According to r2SCAN, B2 AgSc in No. 221 has a phonon-limited resistivity at 300 K of 19 μΩ cm.
According to r2SCAN, the Mo-V compound MoV2 in No. 227 has a phonon-limited resistivity at 300 K of 19 μΩ cm.
At the PBEsol level, fcc niobium dihydride shows a phonon-limited resistivity at 300 K of 11 μΩ cm.
According to PBEsol, hexagonal hafnium diboride (P = 7.5 GPa) has a phonon-limited resistivity at 300 K of 4 μΩ cm. Experiment gives HfB2 (P6/mmm) at ambient pressure a resistivity of 9.09 μΩ cm.
At the PBEsol level, RuO2 in P42/mnm (-0.5% uniaxial strain along [001]) shows a phonon-limited resistivity at 300 K of 43 μΩ cm. In the lab, unstrained RuO2 (P42/mnm) shows a resistivity of 36.1 μΩ cm (single crystal, 300 K).
At the PBEsol level, Hf2InC (hafnium indium carbide) in No. 194 (keeping the Ti2InC lattice) shows a phonon-limited resistivity at 300 K of 10 μΩ cm. As measured, unstrained Hf2InC (211 MAX phase, P63/mmc) has a resistivity of 55 μΩ cm (300 K).
According to r2SCAN, AlB2-type zirconium boride (under biaxial strain of -2.4% in the (11-20) plane) has a phonon-limited resistivity at 300 K of 5 μΩ cm. When unstrained ZrB2 (P6/mmm) is measured, the resistivity is 9.2 μΩ cm (298 K).
According to PBEsol, B2 SiOs has a phonon-limited resistivity at 300 K of 4 μΩ cm.
At the r2SCAN level, CsCl-type AuLu (under biaxial strain of +1.5% in the (001) plane) shows a phonon-limited resistivity at 300 K of 19 μΩ cm.
At the PBEsol level, AuCu3-type Pd3La (under biaxial strain of -2.4% in the (001) plane) shows a phonon-limited resistivity at 300 K of 7 μΩ cm.
At the PBEsol level, L12 InAg3 shows a phonon-limited resistivity at 300 K of 5 μΩ cm.
According to PBEsol, TaNb in Pm-3m has a phonon-limited resistivity at 300 K of 14 μΩ cm. Measurements on Nb0.5Ta0.5 (alloy, Im-3m) find a resistivity of 16.66 μΩ cm (300 K, drawn wire).